Relaxed structures from a DFT study of Rh on Al's site in Y3Al5O12 (Ia-3d)

They can include metastable forms and reference structures, such as a clean host or a free molecule. Learned potentials proposed many of the starting structures, and made any amorphous part.

A periodic cell (Al19O48RhY12, charge +4, net moment 4 μB), relaxed in HSE06 with forces of up to 0.19 eV/Å left:
80
Lattice="6.0052 6.0052 -6.0052 6.0052 6.0052 6.0052 6.0052 -6.0052 -6.0052" pbc="T T T"
O 11.628 0.583 -10.236
Al 10.476 -0.042 -8.956
O 13.216 2.38 -8.646
O 9.384 1.212 -8.395
Al 12.004 2.991 -7.508
O 8.378 3.375 -7.228
O 7.79 -0.367 -6.624
O 6.593 -4.228 -6.385
O 11.401 1.782 -6.371
O 12.615 4.206 -6.377
Al 9 -1.501 -6.015
Al 6.006 0.001 -6.007
Y 8.999 1.495 -6.011
Al 9.059 4.473 -6.048
Y 14.9 4.46 -6.026
O 6.607 1.792 -5.656
O 10.212 -0.364 -5.406
O 7.782 5.626 -5.418
O 13.8 6.358 -5.415
O 8.392 -2.638 -4.803
O 14.391 2.627 -4.79
O 9.619 3.378 -4.794
Y 6.026 -2.885 -4.46
Al 6.047 2.95 -4.477
Y 12.009 2.994 -4.512
O 6.374 -0.599 -4.212
O 12.366 0.597 -4.216
O 11.648 5.391 -4.226
O 8.635 1.218 -3.621
O 15.382 4.786 -3.637
O 9.376 7.212 -3.623
O 4.794 2.394 -3.383
O 7.226 3.636 -3.379
O 13.227 8.385 -3.378
Y 10.465 -0.019 -3.119
Al 3.004 -3.003 -3.004
Y 4.514 0 -2.995
Al 7.503 0.008 -2.994
Al 3.005 3.003 -3.004
Al 9.01 3.002 -3.003
Al 10.514 5.999 -3.014
Y 13.506 6.006 -3.015
Y 7.552 6.026 -2.889
O 4.792 -2.38 -2.629
O 10.794 2.37 -2.632
O 13.225 3.612 -2.626
O 8.642 -1.205 -2.386
O 2.636 1.219 -2.372
O 9.384 4.789 -2.388
O 6.368 0.617 -1.785
O 5.653 5.406 -1.793
O 11.646 6.604 -1.798
Y 6.013 3.008 -1.499
Al 11.972 3.055 -1.533
Y 11.992 8.891 -1.548
O 8.4 2.631 -1.213
O 3.629 3.378 -1.218
O 9.626 8.643 -1.206
O 4.217 -0.352 -0.593
O 10.235 0.38 -0.59
O 7.806 6.369 -0.602
O 11.413 4.214 -0.354
Rh 0.001 0.001 -0.002
Al 6.007 0 -0.004
Y 3.116 1.545 0.016
Al 8.958 1.534 0.039
Y 9.022 4.511 0.003
Al 6.006 6.006 -0.002
Al 9.019 7.505 0.007
O 5.404 1.8 0.371
O 6.616 4.224 0.364
O 11.426 10.234 0.376
O 10.229 6.372 0.614
O 9.641 2.63 1.221
Al 6.014 3.015 1.502
O 8.633 4.792 2.387
O 4.801 3.626 2.639
Al 7.542 6.046 2.948
Al 3.004 3.003 3.001
O 6.39 5.423 4.228

A periodic cell (Al19O48RhY12, charge +4), relaxed in DD-RSH-CAM with forces of up to 0.15 eV/Å left:
80
Lattice="6.0052 6.0052 -6.0052 6.0052 6.0052 6.0052 6.0052 -6.0052 -6.0052" pbc="T T T"
O 11.653 0.552 -10.22
Al 9.006 -2.998 -9.001
Al 10.492 -0.043 -8.972
Al 9.007 3.002 -9.007
O 13.218 2.402 -8.648
O 9.391 1.203 -8.405
Al 12.01 3 -7.513
O 8.402 3.364 -7.223
O 7.794 -0.38 -6.615
O 6.565 -4.201 -6.361
O 11.427 1.785 -6.372
O 12.602 4.2 -6.367
Al 9.015 -1.507 -6.018
Y 8.986 1.493 -6.013
Al 9.024 4.494 -6.048
Y 14.919 4.471 -6.035
O 6.607 1.78 -5.663
O 10.207 -0.354 -5.417
O 7.799 5.66 -5.443
O 13.791 6.363 -5.425
O 8.415 -2.635 -4.807
O 14.404 2.632 -4.781
O 9.571 3.384 -4.789
Y 6.036 -2.902 -4.47
Al 6.046 2.97 -4.519
Y 12.035 2.969 -4.506
O 6.369 -0.586 -4.215
O 12.373 0.58 -4.225
O 11.634 5.404 -4.225
O 8.64 1.221 -3.595
O 15.374 4.788 -3.612
O 9.374 7.216 -3.599
O 4.806 2.406 -3.412
O 7.219 3.61 -3.384
O 13.221 8.394 -3.366
Y 10.472 -0.031 -3.099
Al 9.007 -2.995 -3.005
Y 4.507 -0.023 -2.98
Al 7.502 0.008 -3.001
Al 9.018 2.982 -2.979
Al 10.504 6.006 -3.005
Y 13.512 6.013 -3.022
Y 7.542 6.049 -2.909
O 4.794 -2.396 -2.63
O 10.804 2.393 -2.648
O 13.218 3.608 -2.612
O 8.636 -1.207 -2.409
O 2.654 1.221 -2.4
O 9.37 4.774 -2.428
O 6.362 0.607 -1.79
O 5.655 5.411 -1.785
O 11.643 6.588 -1.798
Y 6.025 3 -1.482
Al 11.968 3.04 -1.516
Y 11.982 8.911 -1.541
O 8.416 2.637 -1.195
O 3.629 3.371 -1.224
O 9.6 8.643 -1.205
O 4.221 -0.359 -0.573
O 10.212 0.355 -0.558
O 7.815 6.358 -0.593
O 11.404 4.224 -0.358
Al 6.011 -0.007 -0.015
Rh 12.007 0.006 -0.002
Y 3.087 1.54 0.023
Al 8.981 1.522 0.043
Y 9.013 4.504 0.034
Al 6.001 5.997 -0.005
Al 12.01 6.004 -0.002
Al 9.008 7.513 0.006
O 11.45 10.215 0.341
O 5.412 1.793 0.378
O 6.598 4.212 0.372
O 10.226 6.391 0.61
O 9.616 2.633 1.229
Al 6.01 3.006 1.515
O 8.632 4.796 2.411
O 4.797 3.608 2.64
Al 7.533 6.044 2.97
O 6.366 5.461 4.216

A periodic cell (Al19O48RhY12, charge +4, net moment 4 μB), relaxed in DD-RSH-CAM:
80
Lattice="6.0052 6.0052 -6.0052 6.0052 6.0052 6.0052 6.0052 -6.0052 -6.0052" pbc="T T T"
O 11.643 0.539 -10.226
Al 10.479 -0.057 -8.973
O 13.215 2.401 -8.64
O 9.366 1.181 -8.421
Al 12.001 2.985 -7.496
O 8.417 3.33 -7.185
O 7.807 -0.394 -6.62
O 6.549 -4.19 -6.377
O 12.613 4.201 -6.374
O 11.379 1.8 -6.342
Y 8.996 1.398 -6.109
Y 14.917 4.481 -6.052
Al 8.986 4.566 -6.146
Al 9.021 -1.529 -6.035
Al 6.005 -0.012 -5.997
Al 12.021 5.995 -6.005
O 6.635 1.772 -5.675
O 7.803 5.682 -5.46
O 10.22 -0.388 -5.426
O 13.791 6.356 -5.404
O 8.424 -2.65 -4.819
O 14.409 2.64 -4.783
O 9.574 3.542 -4.745
Al 6.163 3.013 -4.58
Y 6.043 -2.908 -4.47
Y 12.099 2.954 -4.51
O 6.378 -0.595 -4.206
O 12.381 0.588 -4.221
O 11.601 5.353 -4.233
O 8.652 1.266 -3.636
O 4.768 2.414 -3.556
O 15.37 4.756 -3.597
O 9.379 7.212 -3.592
O 13.217 8.393 -3.352
O 7.196 3.576 -3.328
Y 10.48 -0.023 -3.116
Al 9.005 -2.994 -3.008
Y 4.519 -0.114 -2.954
Al 7.508 0.044 -3.011
Al 14.91 3.026 -2.974
Al 10.501 5.982 -3.008
Y 13.489 5.99 -3.031
Al 15.012 8.977 -3.008
Al 8.987 2.975 -2.868
Y 7.536 6.059 -2.888
O 10.774 2.418 -2.665
O 4.792 -2.412 -2.624
O 13.195 3.59 -2.61
O 8.641 -1.18 -2.425
O 2.678 1.226 -2.424
O 9.352 4.777 -2.416
O 6.359 0.64 -1.803
O 5.649 5.421 -1.783
O 11.635 6.574 -1.793
Y 11.946 8.877 -1.554
Al 11.933 3.058 -1.522
Y 6.07 3.028 -1.408
O 3.658 3.347 -1.252
O 8.411 2.639 -1.15
O 9.597 8.647 -1.206
O 4.228 -0.355 -0.612
O 10.201 0.366 -0.561
O 7.807 6.373 -0.579
O 11.393 4.228 -0.343
Rh 11.999 0.031 -0.019
Y 3.129 1.542 0.043
Al 6.006 6.006 0.001
Al 9.015 7.511 0.011
Al 8.972 1.521 0.075
Y 9.021 4.522 0.065
O 11.476 10.216 0.322
O 5.426 1.79 0.387
O 6.612 4.209 0.377
O 10.236 6.42 0.658
O 9.624 2.633 1.244
Al 6.017 3.009 1.522
O 8.632 4.776 2.444
O 4.796 3.61 2.639
Al 7.548 6.05 2.958
O 6.378 5.477 4.209

A periodic cell (Al19O48RhY12, charge +3, net moment 3 μB), relaxed in DD-RSH-CAM:
80
Lattice="6.0052 6.0052 -6.0052 6.0052 6.0052 6.0052 6.0052 -6.0052 -6.0052" pbc="T T T"
O 11.641 0.545 -10.255
Al 10.471 -0.041 -8.96
O 13.215 2.394 -8.646
O 9.378 1.208 -8.425
Al 12.003 2.983 -7.499
O 8.387 3.374 -7.231
O 7.79 -0.351 -6.602
O 6.552 -4.247 -6.375
O 11.417 1.783 -6.358
O 12.601 4.203 -6.372
Al 8.99 -1.492 -6.016
Al 6.007 0 -6.007
Y 9.004 1.501 -6.023
Al 9.057 4.466 -6.047
Y 14.875 4.455 -6.03
O 6.579 1.8 -5.652
O 7.767 5.638 -5.458
O 10.21 -0.364 -5.418
O 13.811 6.36 -5.435
O 8.402 -2.638 -4.804
O 14.413 2.627 -4.8
O 9.594 3.371 -4.801
Y 6.029 -2.864 -4.457
Al 6.048 2.954 -4.467
Y 11.996 2.997 -4.506
O 6.371 -0.588 -4.205
O 12.367 0.572 -4.206
O 11.661 5.411 -4.223
O 8.633 1.207 -3.606
O 15.384 4.782 -3.625
O 9.374 7.209 -3.611
O 4.801 2.419 -3.373
O 7.23 3.624 -3.374
O 13.218 8.406 -3.381
Y 10.461 -0.022 -3.142
Al 3.004 -3.002 -3.004
Y 4.505 0.016 -2.998
Al 7.499 0.009 -2.985
Al 3.004 3.003 -3.004
Al 9.009 3.003 -3.004
Al 10.52 5.997 -3.024
Y 13.512 5.99 -3.01
Y 7.558 6.028 -2.866
O 4.8 -2.401 -2.628
O 10.788 2.381 -2.634
O 13.218 3.587 -2.635
O 8.644 -1.204 -2.397
O 2.634 1.224 -2.383
O 9.386 4.799 -2.403
O 6.357 0.595 -1.786
O 5.652 5.434 -1.802
O 11.647 6.594 -1.804
Y 11.989 8.869 -1.552
Y 6.023 3.008 -1.501
Al 11.97 3.051 -1.542
O 8.425 2.634 -1.208
O 3.606 3.379 -1.208
O 9.617 8.644 -1.205
O 4.207 -0.355 -0.574
O 10.252 0.367 -0.551
O 7.809 6.37 -0.591
O 11.44 4.205 -0.356
Rh 0.002 0.001 -0.002
Al 6.007 0 -0.002
Y 3.143 1.55 0.021
Al 8.961 1.54 0.038
Y 9.014 4.505 0.014
Al 6.007 6.006 -0.002
Al 9.029 7.498 0.007
O 6.601 4.223 0.349
O 5.418 1.803 0.363
O 11.467 10.253 0.366
O 10.228 6.356 0.593
O 9.631 2.632 1.222
Al 6.016 3.023 1.491
O 8.64 4.798 2.416
O 4.804 3.611 2.637
Al 3.004 3.003 3.001
Al 7.548 6.047 2.952
O 6.378 5.46 4.246

A periodic cell (Al19O48RhY12, charge +2, net moment 2 μB), relaxed in DD-RSH-CAM:
80
Lattice="6.0052 6.0052 -6.0052 6.0052 6.0052 6.0052 6.0052 -6.0052 -6.0052" pbc="T T T"
O 11.652 0.562 -10.218
Al 10.481 -0.032 -8.974
O 13.219 2.404 -8.644
O 9.374 1.205 -8.424
Al 12.006 2.99 -7.502
O 8.398 3.368 -7.228
O 7.794 -0.356 -6.601
O 6.569 -4.209 -6.366
O 11.419 1.787 -6.363
O 12.604 4.206 -6.37
Al 8.997 -1.494 -6.012
Al 6.007 0 -6.007
Y 9.004 1.499 -6.019
Al 9.044 4.475 -6.039
Y 14.912 4.469 -6.029
O 6.587 1.793 -5.647
O 10.213 -0.363 -5.415
O 7.801 5.646 -5.446
O 13.805 6.365 -5.427
O 8.411 -2.635 -4.8
O 14.417 2.63 -4.8
O 9.595 3.368 -4.803
Y 6.029 -2.899 -4.472
Al 6.038 2.968 -4.477
Y 12 2.998 -4.508
O 6.37 -0.592 -4.208
O 12.372 0.58 -4.213
O 11.655 5.412 -4.22
O 8.637 1.207 -3.602
O 15.379 4.785 -3.615
O 9.375 7.212 -3.604
O 4.803 2.417 -3.369
O 7.227 3.614 -3.369
O 13.218 8.411 -3.377
Y 10.476 -0.021 -3.108
Al 3.004 -3.002 -3.004
Y 4.508 0.013 -3
Al 7.501 0.006 -2.992
Al 3.004 3.003 -3.004
Al 9.009 3.003 -3.004
Al 10.517 6 -3.017
Y 13.51 5.993 -3.009
Y 7.542 6.027 -2.901
O 4.8 -2.405 -2.632
O 10.791 2.392 -2.639
O 13.216 3.589 -2.64
O 8.643 -1.206 -2.405
O 2.639 1.221 -2.394
O 9.381 4.799 -2.407
O 6.363 0.593 -1.789
O 5.647 5.426 -1.795
O 11.648 6.597 -1.801
Y 6.019 3.008 -1.501
Al 11.98 3.038 -1.532
Y 11.99 8.905 -1.537
O 8.423 2.638 -1.206
O 3.601 3.376 -1.208
O 9.607 8.641 -1.209
O 4.213 -0.359 -0.581
O 10.217 0.36 -0.563
O 7.806 6.369 -0.594
O 11.432 4.212 -0.362
Rh 0.001 0.001 -0.002
Al 6.007 0 -0.002
Y 3.106 1.536 0.02
Al 8.974 1.531 0.03
Y 9.014 4.507 0.011
Al 6.007 6.006 -0.002
Al 9.022 7.5 0.004
O 5.415 1.8 0.361
O 6.6 4.219 0.355
O 11.45 10.215 0.357
O 10.225 6.362 0.592
O 9.62 2.638 1.219
Al 6.012 3.015 1.493
O 8.644 4.8 2.415
O 4.8 3.601 2.635
Al 3.004 3.003 3.001
Al 7.537 6.038 2.966
O 6.367 5.444 4.209

A periodic cell (Al19O48RhY12, charge +1, net moment 1 μB), relaxed in DD-RSH-CAM:
80
Lattice="6.0052 6.0052 -6.0052 6.0052 6.0052 6.0052 6.0052 -6.0052 -6.0052" pbc="T T T"
O 11.649 0.596 -10.197
Al 10.492 -0.018 -8.979
O 13.22 2.411 -8.645
O 9.371 1.208 -8.417
Al 12.009 2.997 -7.505
O 8.411 3.371 -7.216
O 7.798 -0.362 -6.597
O 6.632 -4.151 -6.359
O 11.423 1.791 -6.367
O 12.602 4.208 -6.368
Al 9.006 -1.496 -6.008
Al 6.007 0.002 -6.005
Y 9.004 1.501 -6.013
Al 9.041 4.488 -6.018
Y 14.96 4.483 -6.019
O 6.599 1.782 -5.64
O 10.216 -0.358 -5.414
O 7.84 5.648 -5.396
O 13.801 6.368 -5.416
O 8.426 -2.628 -4.79
O 14.421 2.634 -4.796
O 9.604 3.362 -4.797
Y 6.03 -2.931 -4.487
Al 6.019 2.973 -4.489
Y 12.005 3.002 -4.504
O 6.37 -0.591 -4.207
O 12.373 0.587 -4.213
O 11.649 5.416 -4.215
O 8.644 1.208 -3.593
O 15.38 4.792 -3.599
O 9.377 7.218 -3.594
O 4.8 2.408 -3.359
O 7.219 3.602 -3.371
O 13.221 8.417 -3.369
Y 10.488 -0.013 -3.064
Al 3.004 -3.001 -3.002
Y 4.508 0.01 -2.995
Al 7.505 0.003 -2.995
Al 3.004 3.005 -3.002
Al 9.01 3.005 -3.002
Al 10.514 6.006 -3.009
Y 13.511 5.999 -3.009
Y 7.531 6.023 -2.94
O 4.799 -2.408 -2.635
O 10.801 2.408 -2.633
O 13.219 3.602 -2.645
O 8.643 -1.209 -2.411
O 2.64 1.217 -2.405
O 9.376 4.801 -2.411
O 6.371 0.592 -1.789
O 5.647 5.421 -1.791
O 11.649 6.6 -1.797
Y 6.015 3.007 -1.5
Al 12 3.037 -1.515
Y 11.99 8.939 -1.517
O 8.415 2.647 -1.207
O 3.599 3.375 -1.209
O 9.594 8.637 -1.214
O 4.219 -0.359 -0.588
O 10.18 0.36 -0.607
O 7.804 6.367 -0.591
O 11.42 4.228 -0.364
Rh 0.003 0.003 0
Al 6.008 0.002 0.001
Y 3.058 1.526 0.015
Al 8.979 1.521 0.014
Y 9.015 4.508 0.008
Al 6.007 6.007 0.001
Al 9.014 7.504 0.003
O 5.417 1.8 0.363
O 6.596 4.219 0.362
O 11.388 10.162 0.355
O 10.222 6.371 0.593
O 9.608 2.638 1.212
Al 6.01 3.011 1.5
O 8.648 4.801 2.413
O 4.8 3.598 2.64
Al 3.005 3.005 3.003
Al 7.528 6.027 2.976
O 6.37 5.412 4.192

A periodic cell (Al19O48RhY12), relaxed in DD-RSH-CAM:
80
Lattice="6.0052 6.0052 -6.0052 6.0052 6.0052 6.0052 6.0052 -6.0052 -6.0052" pbc="T T T"
O 11.645 0.659 -10.133
Al 10.5 0 -8.974
O 13.227 2.423 -8.643
O 9.357 1.209 -8.403
Al 12.013 3.001 -7.512
O 8.426 3.373 -7.212
O 7.796 -0.373 -6.595
O 6.665 -4.126 -6.373
O 11.424 1.79 -6.38
O 12.6 4.208 -6.368
Al 9.008 -1.504 -6.006
Al 6.007 0 -6.007
Y 9.001 1.497 -6.01
Al 9.045 4.494 -6.007
Y 14.997 4.498 -6.018
O 6.609 1.779 -5.644
O 10.214 -0.361 -5.419
O 13.791 6.369 -5.405
O 7.885 5.639 -5.348
O 8.429 -2.636 -4.792
O 14.426 2.639 -4.796
O 9.617 3.351 -4.799
Y 6.017 -2.986 -4.5
Al 6.006 2.967 -4.495
Y 12.009 2.995 -4.509
O 6.368 -0.587 -4.21
O 12.374 0.603 -4.228
O 11.639 5.418 -4.218
O 8.646 1.211 -3.593
O 15.384 4.8 -3.588
O 9.376 7.221 -3.585
O 4.798 2.396 -3.352
O 7.212 3.586 -3.374
O 13.222 8.42 -3.368
Al 3.004 -3.002 -3.004
Y 4.509 0.004 -2.996
Al 7.511 0 -3.003
Y 10.505 -0.01 -3.022
Al 3.004 3.003 -3.004
Al 9.009 3.003 -3.004
Y 7.514 6.016 -2.987
Al 10.508 6.006 -3.006
Y 13.509 6.002 -3.012
O 13.22 3.61 -2.656
O 4.796 -2.414 -2.641
O 10.806 2.419 -2.635
O 8.643 -1.215 -2.424
O 2.634 1.206 -2.421
O 9.373 4.795 -2.416
O 6.38 0.588 -1.792
O 5.644 5.403 -1.781
O 11.65 6.593 -1.798
Y 6.01 3.011 -1.499
Al 12.012 3.038 -1.513
Y 12.001 8.991 -1.509
O 8.402 2.655 -1.21
O 3.592 3.366 -1.213
O 9.589 8.641 -1.217
O 10.133 0.367 -0.661
O 4.228 -0.363 -0.604
O 7.804 6.367 -0.59
O 11.409 4.227 -0.365
Rh 0.001 0 -0.002
Al 6.007 0 -0.002
Y 3.021 1.508 0.009
Al 8.973 1.513 -0.002
Y 9.017 4.508 0.001
Al 6.006 6.006 -0.002
Al 9.011 7.509 -0.002
O 5.418 1.798 0.359
O 6.594 4.216 0.371
O 11.353 10.132 0.365
O 10.222 6.378 0.587
O 9.593 2.634 1.204
Al 6.006 3.004 1.502
O 8.661 4.797 2.394
O 4.792 3.583 2.634
Al 3.004 3.003 3.001
Al 7.518 6.006 2.965
O 6.373 5.346 4.125

A periodic cell (Al19O48RhY12, charge -1, net moment 1 μB), relaxed in DD-RSH-CAM with forces of up to 0.12 eV/Å left:
80
Lattice="6.0052 6.0052 -6.0052 6.0052 6.0052 6.0052 6.0052 -6.0052 -6.0052" pbc="T T T"
O 11.637 0.808 -9.911
Al 9.013 2.993 -9.01
Al 10.495 0.019 -8.899
O 13.262 2.46 -8.62
O 9.315 1.202 -8.35
Al 12.017 2.998 -7.516
O 8.444 3.377 -7.208
O 7.792 -0.399 -6.59
O 6.71 -4.09 -6.382
O 11.422 1.775 -6.404
O 12.595 4.2 -6.362
Al 9.008 -1.522 -6
Al 6.01 -0.009 -6.007
Y 8.988 1.487 -6.002
Al 9.06 4.488 -5.995
Y 15.037 4.505 -6.018
Rh 6.01 5.996 -6.007
Al 12.015 5.996 -6.007
O 6.627 1.765 -5.648
O 10.214 -0.373 -5.416
O 13.79 6.354 -5.391
O 7.928 5.618 -5.297
O 8.43 -2.649 -4.789
O 14.443 2.643 -4.8
O 9.636 3.332 -4.8
Y 6.016 -3.027 -4.494
Al 5.999 2.944 -4.496
Y 12.013 2.98 -4.512
O 12.388 0.645 -4.269
O 6.375 -0.585 -4.207
O 11.626 5.413 -4.223
O 8.651 1.21 -3.594
O 15.402 4.807 -3.556
O 9.366 7.206 -3.576
O 7.208 3.566 -3.378
O 13.23 8.405 -3.372
O 4.802 2.371 -3.338
Y 4.519 -0.01 -2.993
Al 7.527 -0.008 -3.003
Y 10.53 -0.032 -3.009
Al 3.008 2.994 -3.004
Al 9.013 2.993 -3.004
Y 7.496 6.017 -2.999
Al 10.499 5.995 -3.005
Y 13.504 5.995 -3.016
Al 9.013 8.999 -3.004
O 13.224 3.616 -2.67
O 4.796 -2.419 -2.637
O 10.817 2.42 -2.631
O 2.624 1.181 -2.452
O 8.658 -1.22 -2.432
O 9.374 4.777 -2.415
O 6.397 0.573 -1.786
O 11.65 6.573 -1.801
O 5.638 5.343 -1.739
Y 6.012 3.008 -1.494
Al 12.026 3.044 -1.513
Y 12.007 9.016 -1.518
O 8.389 2.655 -1.209
O 3.583 3.345 -1.21
O 9.594 8.637 -1.219
O 10.098 0.369 -0.711
O 4.235 -0.368 -0.617
O 7.811 6.36 -0.592
O 11.398 4.223 -0.362
Y 2.989 1.484 0.009
Al 8.965 1.498 -0.014
Y 9.039 4.498 -0.005
Al 6.01 5.996 -0.001
Al 9.017 7.509 -0.009
O 5.43 1.787 0.354
O 6.604 4.211 0.397
O 11.315 10.077 0.372
O 10.233 6.387 0.581
O 9.581 2.609 1.2
Al 6.008 2.989 1.508
O 8.71 4.784 2.341
O 4.762 3.526 2.611
Al 7.532 5.968 2.89
O 6.389 5.18 3.902

A periodic cell (Al19O48RhY12, charge -2, net moment 2 μB), relaxed in DD-RSH-CAM with forces of up to 0.14 eV/Å left:
80
Lattice="6.0052 6.0052 -6.0052 6.0052 6.0052 6.0052 6.0052 -6.0052 -6.0052" pbc="T T T"
O 11.619 0.812 -9.918
Al 9.014 2.992 -9.009
Al 10.494 0.016 -8.902
O 13.247 2.45 -8.645
O 9.312 1.197 -8.348
Al 12.02 2.994 -7.529
O 8.467 3.379 -7.199
O 7.788 -0.419 -6.591
O 6.832 -3.919 -6.402
O 11.431 1.768 -6.418
O 12.594 4.194 -6.37
Al 9.012 -1.532 -6.002
Al 6.011 -0.008 -6.006
Y 8.991 1.479 -6.002
Al 9.122 4.474 -5.983
Y 15.054 4.515 -6.025
Al 12.016 5.997 -6.007
O 6.669 1.737 -5.641
O 10.212 -0.371 -5.428
O 13.761 6.363 -5.348
O 8.107 5.6 -5.186
O 8.469 -2.647 -4.776
O 14.437 2.639 -4.788
O 9.674 3.295 -4.799
Y 6.025 -3.052 -4.521
Al 5.985 2.882 -4.481
Y 12.02 2.971 -4.522
O 12.381 0.65 -4.261
O 6.372 -0.581 -4.205
O 11.604 5.413 -4.23
O 8.659 1.209 -3.586
O 15.404 4.804 -3.55
O 9.377 7.227 -3.548
O 7.2 3.546 -3.388
O 13.232 8.416 -3.357
O 4.805 2.327 -3.298
Y 4.525 -0.015 -2.98
Al 7.533 -0.013 -3.004
Y 10.534 -0.027 -2.966
Al 3.007 2.994 -3.003
Al 9.013 2.995 -3.005
Y 7.492 6.013 -3.044
Al 10.494 6.002 -3.005
Y 13.502 5.999 -3.029
Al 9.012 8.999 -3.005
O 13.222 3.654 -2.705
O 4.795 -2.428 -2.649
O 10.824 2.448 -2.62
O 8.646 -1.244 -2.47
O 2.624 1.181 -2.453
O 9.367 4.782 -2.42
O 6.423 0.573 -1.777
O 11.653 6.575 -1.804
O 5.646 5.341 -1.746
Y 6.006 3.018 -1.484
Al 12.04 3.101 -1.524
Y 11.997 9.037 -1.483
O 8.346 2.699 -1.208
O 3.592 3.349 -1.217
O 9.547 8.631 -1.237
O 9.908 0.391 -0.834
O 4.265 -0.372 -0.656
O 7.813 6.356 -0.573
O 11.361 4.251 -0.365
Y 2.969 1.476 0.014
Al 8.901 1.518 -0.027
Y 9.037 4.509 -0.006
Al 6.011 5.997 -0.001
Al 9.013 7.519 -0.005
Rh 12.008 11.994 -0.009
O 5.437 1.793 0.36
O 6.592 4.222 0.413
O 11.183 9.894 0.398
O 10.24 6.41 0.58
O 9.564 2.609 1.189
Al 6.007 2.993 1.521
O 8.717 4.79 2.336
O 4.775 3.527 2.634
Al 7.536 5.972 2.89
O 6.41 5.163 3.897

A periodic cell (Al19O48RhY12, charge +4, net moment 4 μB), relaxed in DD-RSH-CAM:
80
Lattice="6.0052 6.0052 -6.0052 6.0052 6.0052 6.0052 6.0052 -6.0052 -6.0052" pbc="T T T"
O 11.624 0.534 -10.261
Al 9.016 -2.99 -9.012
Al 10.46 -0.04 -8.945
O 13.215 2.391 -8.642
O 9.353 1.197 -8.382
Al 12.008 2.991 -7.498
O 8.384 3.379 -7.225
O 7.749 -0.521 -6.592
O 6.535 -4.244 -6.364
O 12.608 4.211 -6.376
O 11.411 1.799 -6.346
Al 9.048 4.485 -6.051
Y 14.886 4.46 -6.051
Al 9.106 -1.586 -5.961
Y 9.078 1.583 -5.995
Rh 6.005 6.003 -6.002
O 6.611 1.747 -5.666
O 10.172 -0.336 -5.428
O 7.776 5.651 -5.449
O 13.807 6.369 -5.445
O 8.423 -2.67 -4.791
O 14.388 2.645 -4.793
O 9.605 3.385 -4.812
Al 6.069 2.931 -4.477
Y 12.021 3.012 -4.498
Y 6.025 -2.866 -4.448
O 6.361 -0.577 -4.222
O 12.355 0.568 -4.211
O 11.645 5.411 -4.244
O 8.641 1.216 -3.615
O 15.374 4.798 -3.635
O 9.388 7.201 -3.594
O 4.803 2.417 -3.393
O 7.241 3.613 -3.382
O 13.221 8.406 -3.393
Y 13.508 6.054 -3.151
Y 10.464 -0.005 -3.109
Al 3.007 -2.993 -3
Y 4.497 0.017 -2.988
Al 7.497 0.015 -3
Al 9.013 3.011 -2.992
Al 10.525 5.983 -3.011
Al 9.015 8.995 -2.994
Y 7.56 6.024 -2.874
O 4.797 -2.405 -2.624
O 10.8 2.398 -2.638
O 13.234 3.651 -2.582
O 8.639 -1.202 -2.41
O 2.627 1.238 -2.392
O 9.385 4.795 -2.39
O 6.359 0.598 -1.796
O 5.649 5.441 -1.798
O 11.682 6.57 -1.798
Y 11.994 8.865 -1.559
Y 6.033 2.992 -1.514
Al 11.969 3.064 -1.53
O 8.427 2.637 -1.204
O 3.643 3.357 -1.208
O 9.619 8.639 -1.198
O 4.207 -0.358 -0.597
O 10.248 0.357 -0.564
O 7.794 6.376 -0.593
O 11.439 4.223 -0.344
Al 5.997 -0.002 -0.027
Y 3.142 1.517 0.025
Al 8.977 1.538 0.028
Y 8.973 4.503 0.03
Al 6.016 6.016 -0.01
Al 11.887 6.021 0.028
Al 8.994 7.512 0.013
O 6.582 4.227 0.342
O 5.416 1.796 0.361
O 11.501 10.236 0.354
O 10.185 6.369 0.604
O 9.631 2.623 1.229
Al 6.011 3.022 1.483
O 8.634 4.797 2.418
O 4.807 3.618 2.633
Al 7.544 6.053 2.947
O 6.386 5.471 4.255

A periodic cell (Al19O48RhY12, charge +4, net moment 4 μB), relaxed in HSE06:
80
Lattice="6.0052 6.0052 -6.0052 6.0052 6.0052 6.0052 6.0052 -6.0052 -6.0052" pbc="T T T"
O 11.633 0.586 -10.214
Al 10.485 -0.057 -8.971
Al 9.016 2.983 -9.012
O 13.219 2.395 -8.639
O 9.366 1.181 -8.407
Al 12.005 2.988 -7.495
O 8.414 3.359 -7.194
O 7.831 -0.38 -6.637
O 6.576 -4.179 -6.373
O 11.393 1.777 -6.359
O 12.605 4.213 -6.369
Y 9.025 1.454 -6.06
Al 9.029 4.539 -6.083
Al 9.038 -1.522 -6.037
Al 6.079 0.003 -6.004
Y 14.917 4.484 -6.043
O 6.674 1.779 -5.698
O 10.23 -0.383 -5.412
O 7.808 5.664 -5.418
O 13.759 6.345 -5.356
O 8.409 -2.64 -4.822
O 14.349 2.65 -4.792
O 9.706 3.567 -4.731
Y 6.033 -2.908 -4.465
Y 12.066 2.92 -4.503
Al 6.104 2.959 -4.549
O 11.485 5.289 -4.253
O 6.379 -0.589 -4.216
O 12.376 0.581 -4.217
O 8.661 1.269 -3.657
O 4.753 2.268 -3.588
O 15.395 4.748 -3.626
O 9.365 7.213 -3.6
O 7.21 3.595 -3.362
O 13.227 8.39 -3.361
Y 10.48 -0.022 -3.095
Al 9.006 -2.991 -3.013
Al 7.515 0.046 -3.021
Al 14.945 2.997 -3.009
Al 10.457 5.991 -2.963
Y 13.524 5.993 -2.998
Y 4.518 -0.072 -2.934
Al 9.009 3 -2.91
Y 7.523 6.047 -2.913
O 4.792 -2.404 -2.624
O 10.782 2.394 -2.627
O 13.204 3.634 -2.618
O 8.638 -1.18 -2.414
O 2.637 1.223 -2.389
O 9.335 4.787 -2.326
O 6.381 0.645 -1.8
O 5.659 5.401 -1.788
O 11.646 6.58 -1.805
Y 11.98 8.928 -1.553
Y 6.034 3.007 -1.463
Al 11.951 3.078 -1.514
O 3.67 3.349 -1.264
O 8.388 2.622 -1.169
O 9.611 8.658 -1.212
O 4.22 -0.339 -0.641
O 10.182 0.363 -0.58
O 7.825 6.364 -0.574
O 11.373 4.266 -0.336
Al 6 -0.005 -0.046
Rh 11.997 0.016 -0.004
Y 3.089 1.542 0.022
Y 8.984 4.479 0.034
Al 6.006 5.991 0.003
Al 8.98 7.553 0
Al 8.948 1.511 0.074
O 5.409 1.77 0.385
O 6.619 4.195 0.355
O 11.435 10.206 0.351
O 10.279 6.539 0.707
O 9.634 2.621 1.236
Al 6.011 2.998 1.508
O 8.649 4.785 2.395
O 4.796 3.616 2.632
Al 7.544 6.028 2.963
O 6.378 5.418 4.208
